DFT results

## Mg2Al2S3Te2 (P-3m1)
rev-vdW-DF2 results
remark: without LO-TO splitting
ω<sub>max</sub>(Γ): 548 cm^-1

## Li<sub>3</sub>Nb<sub>2</sub>VCo<sub>3</sub>Al<sub>3</sub> (Imm2)
PET-OMat-S+D3(BJ) (machine-learned potential) results
formation energy per atom: -0.36 eV/atom

## InAl7N5P3 (Pm)
GGA-PBEsol results
Debye temperature Θ<sub>D</sub> from the average sound velocity: 580.7 K

## Ge5SSeTe3 (Cm, no. 8), +2% biaxial strain in the (001) plane
r²SCAN results
strain energy per atom: 3.238 meV/atom
direction-averaged in-plane stress σ<sub>ip</sub> (positive for tension): 0.965 GPa

## PtMn (Pm-3m)
BEEF-vdW results
remark: not the ground state
average DOS within approximately ±0.2 eV of the Fermi level: 0.531 states/eV per atom
avg. Fermi velocity v<sub>F</sub>: 6.570 10⁵ m/s
spin polarisation in the vicinity of the Fermi level: -37.23 %
largest local magnetic moment (spin contribution): 3.983 μB
experimental value: PtMn (P4/mmm): ordered moment 4.3 μB (powder, for Mn, 295 K, neutron diffraction)

## CdSnS2 (P63mc)
r²SCAN+rVV10 results
formation energy per atom: -0.57 eV/atom

## Rb<sub>2</sub>Ca<sub>2</sub>SbBi (P4mm)
SCAN results
calculated minimum vertical band gap: 1.698 eV

## MgGeO<sub>3</sub> (magnesium metagermanate) (P2<sub>1</sub>/m)
rVV10 results
bulk modulus: 63 GPa
experimental value: MgGeO3 (ilmenite, R-3): bulk modulus 187 GPa

## Zr<sub>4</sub>TiNbN<sub>6</sub> (P3m1)
r²SCAN results
lattice parameter a: 3.186 angstrom
unit-cell edge length c: 15.56 angstrom
calculated density: 7.156 g/cm3
mean NN distance: 2.239 angstrom

## CaPdO<sub>3</sub> (P6<sub>3</sub>22)
r²SCAN results
static dielectric constant: 10.2

## ordered Ba<sub>0.5</sub>Ca<sub>1.5</sub>Zn (P4mm)
r²SCAN results
minimum optical phonon frequency ω<sub>min</sub> at the Γ point (imaginary modes negative): 40.72 cm^-1

## ε-zirconium dihydride
HSE results
average DOS within approximately ±0.4 eV of the Fermi level: 0.176 states/eV per atom